Calculated properties

Within PET-MAD-S 1.6 (machine-learned potential), a free-standing 2D crystal of GaSb (lattice fixed to that of AlSb) (remark: without LO-TO splitting) is found to have a highest Γ-point phonon frequency of 199 1/cm.
Si₂As₂O in Cmc2₁ was studied in SevenNet-0+D3(BJ) (machine-learned potential) (remark: doubtful: it relaxed to a cell whose proportions differ from the given one's by over 8%; without LO-TO splitting), where its highest Γ-point phonon frequency equals 713 1/cm.
CuPt-ordered In₀.₅Ga₀.₅Sb in R3m was studied in PET-MAD-S 1.6 (machine-learned potential) (remark: without LO-TO splitting), where its highest Γ-point phonon frequency equals 204 1/cm.
Within PBE, rock-salt ScN in Fm-3m (remark: without LO-TO splitting) is found to have a highest Γ-point phonon frequency of 290 1/cm. Experimentally, ScN (Fm-3m) has a highest zone-centre phonon of 340.7 cm⁻¹ (film, spectroscopic ellipsometry).
Within PET-MAD-S 1.6 (machine-learned potential), ordered Sn₀.₂Si₀.₈C in P3m1 (remark: without LO-TO splitting) is found to have a highest Γ-point phonon frequency of 935 1/cm.
alpha-Ga₂O₃ in R3̄c ((0001) biaxial strain, ε = +2%) was studied in PET-OMat-S (machine-learned potential) (remark: without LO-TO splitting), where its highest Γ-point phonon frequency equals 616 1/cm. As measured, Ga2O3 (corundum, R-3c) has a highest zone-centre phonon of 686.7 cm⁻¹ (film, Raman scattering).
Within PET-OMat-S (machine-learned potential), In3AlS4 in I-42m (remark: without LO-TO splitting) is found to have a highest Γ-point phonon frequency of 417 1/cm.
ordered Ga₀.₈Al₀.₂P in R3m was studied in GFN1-xTB (tight binding) (remark: without LO-TO splitting), where its highest Γ-point phonon frequency equals 390 1/cm.